DFT results

compound  symmetry  system  functional  volume [Å³/atom]  experimental value
trigonal barium antimonate  P-31m  +2.4% isotropic strain within the (0001) plane  PBE  16.8  unstrained BaSb2O6 (P-31m): volume 15.59 Å³/atom (294 K, diffraction)
tetragonal ordered Cd2Sn0.5Si0.5O4  I-4  -1.5% uniaxial deformation along [001]  PBEsol  14.4  -
hexagonal MoRu3  P63/mmc  +1.5% isotropic strain within the (0001) plane  PBE  14.5  -
trigonal ordered CuAl0.5Ga0.5O2  P-31m  -  SevenNet-l3i5 (machine-learned potential)  10.8  -